hybrid DFT (HSE06) predicts that Ag2HgSnSe4 in Pmn21 (+2% uniaxial strain along [010]) has a calculated band gap of 0.5 eV. DFT (LDA) gives Sn5SiC4 in Cm, No. 8 (pressurized to 4 GPa) a calculated band gap of 0.0 eV. r2SCAN+SOC predicts that InAgSr in P-62m, No. 189 has a calculated band gap of 0.0 eV. hybrid DFT (HSE06) predicts that SrAg2Se2 in C2/c has a calculated band gap of 1.3 eV. evGW@r2SCAN predicts that NiSe5SF2 in P1 (remark: doubtful: the step to a band edge, which was taken from another method's bands, may not hold here) has a calculated band gap of 2.2 eV. DD-PBE0 gives SbF5 (antimony pentafluoride) in I4/m, No. 87 a calculated band gap of 9.1 eV. MVS gives SnSr2Te3 in P-3m1, No. 164 (constrained to the Ca2SnTe3 lattice) a calculated band gap of 1.3 eV. DFT-PBEsol gives GaMn3Hf2 in R-3m, No. 166 (pressurized to 10 GPa) a calculated band gap of 0.0 eV. hybrid DFT (HSE06) gives PdNbSi in Pnma, No. 62 (-1% uniaxial deformation along [100]) a calculated band gap of 0.0 eV. hybrid DFT (HSE06) predicts that Ba3Sc4O9 in R-3 (-3% biaxial strain in the (0001) plane) has a calculated band gap of 5.0 eV. hybrid DFT (HSE06) gives SnAg2CaSe4 in I-42m, No. 121 a calculated band gap of 1.6 eV. DFT (LDA) gives SiGe3 in P3m1 (remark: doubtful: the gap is so narrow that the bands may be crossed or inverted) a calculated band gap of 0.0 eV. SCAN predicts that Al5CuAgIr in P3m1, No. 156 has a calculated band gap of 0.0 eV. hybrid DFT (HSE06) gives WO2 in I41/amd a calculated band gap of 0.0 eV. HSE12s predicts that VSiC2 in P3m1 (-0.5% uniaxial strain along [11-20]) has a calculated band gap of 0.0 eV. PBEsol+DMFT gives GeTiSe3 in R-3, No. 148 (pressurized to 3 GPa) a calculated band gap of 0.0 eV. r2SCAN+rVV10 predicts that Re2V2S3Te5 in P3m1, No. 156 (constrained to the Mo2Re2S3Te5 lattice) has a calculated band gap of 0.0 eV. DFT-PBEsol gives CuTiB in R-3m, No. 166 a calculated band gap of 0.0 eV. DFT (r2SCAN) gives Ti6NbAl5 in P2/m (+1.5% shear strain between [100] and [010]) a calculated band gap of 0.0 eV. vdW-DF-cx gives In2Al3N3P2 in R3m a calculated band gap of 0.0 eV. hybrid DFT (HSE06) predicts that Pd3AuY2 in P4mm, No. 99 has a calculated band gap of 0.0 eV. sX-LDA predicts that beta-Ga2Se3 in Cc (+3.6% shear strain between [100] and [010]) has a calculated band gap of 1.8 eV. Experimentally, unstrained Ga2Se3 (β, Cc) has a band gap of 2.04 eV (77 K, indirect, electroabsorption). hybrid DFT (HSE06) predicts that GaCsSe3 in Cc, No. 9 ([100]–[010] shear strain: +4.5%) has a calculated band gap of 2.8 eV. Measurements on GaCsSe3 (P21/c) find an optical gap of 2.17 eV (at an unstated temperature, by diffuse reflectance, on a powder). DFT-PBEsol predicts that CsMnBr3 (cesium manganese bromide) in P6_3/mmc, No. 194 ((0001) plane strained biaxially by -2%) (remark: not the ground state) has a calculated band gap of 0.8 eV.